Computed values

Q: What does MS-B86bl give for Hf3NbCN2 [Imm2]?
A: The theoretical bandgap energy is 0.0 eV.

Q: What does MN12-SX give for C2H10N2OS3W [#14]?
A: The theoretical bandgap energy is 3.5 eV.

Q: What does r2SCAN give for HfZr3NbN5 [#44] (+2.25% shear deformation between [001] and [010])?
A: The theoretical bandgap energy is 0.0 eV.

Q: What does HSEsol give for Mg3Cd2ZnSe6 [P-4m2]?
A: The theoretical bandgap energy is 2.4 eV.

Task: estimate the PBEsol result for Pb3Hg2Te5 [#166].
Answer: volume 31 Å³ per atom

Task: estimate the r2SCAN result for MgHf3Ir2NiIn2 [#38].
Answer: density 12.69 g/cm3, mean nearest-neighbour distance 2.667 Å, a-axis lattice constant 3.269 Å, unit-cell parameter b 13.16 Å, cell parameter along the c axis 7.499 Å and mean Hf-site bond distance (CN = 13) 3.036 Å

Q: What does MACE-MPA-0 (machine-learned potential) give for Ca2Ir4InGe3 [#115]?
A: The Voigt–Reuss–Hill shear modulus is 31.63 GPa, the Hill-averaged Young's modulus is 87.12 GPa, the elastic constant C11 is 145.1 GPa, the elastic constant C12 is 91.24 GPa, the elastic constant C13 is 108.3 GPa and the elastic constant C33 is 173.0 GPa.

Task: estimate the PET-OMat-S (machine-learned potential) result for Ag4Au5Zn [#10].
Answer: Voigt–Reuss–Hill shear modulus 18.00 GPa, Hill-averaged Young's modulus 51.16 GPa, νH 0.421, vL (polycrystal) 3.069 km/s, aggregate shear-wave velocity VS 1.133 km/s and elastic Debye temperature θD 147.3 K

Q: What does HLE17 give for Y5ScSb6 [#12] (+1.5% (001) biaxial strain, out-of-plane dimension fixed)?
A: The electronic DOS in a window of about ±0.4 eV centered on the Fermi energy is 0.124 states/eV per atom.

Q: What does MEAM (force field) give for Mn6Co7 [R-3m]?
A: The Voigt–Reuss–Hill shear modulus is 57.92 GPa, the Hill-averaged Young's modulus is 155.9 GPa, the elastic constant C11 is 269.1 GPa, the elastic constant C12 is 134.4 GPa, the elastic constant C13 is 110.7 GPa and the elastic constant C33 is 270.6 GPa.

Task: estimate the SevenNet-0 (machine-learned potential) result for HgMg2Zn2STe4 [#1] (remark: without LO-TO splitting).
Answer: highest phonon wavenumber at q = 0 (without LO–TO splitting) 318 1/cm

Q: What does MACE-MPA-0 (machine-learned potential) give for TiS2 [C2/m] (remark: doubtful: it includes the strain energy of another functional's geometry)?
A: The E_f is -1.3 eV per atom.
As measured, TiS2 (P-3m1) has a formation enthalpy of -407 kJ/mol (powder, thermochemical tables of Kubaschewski et al.).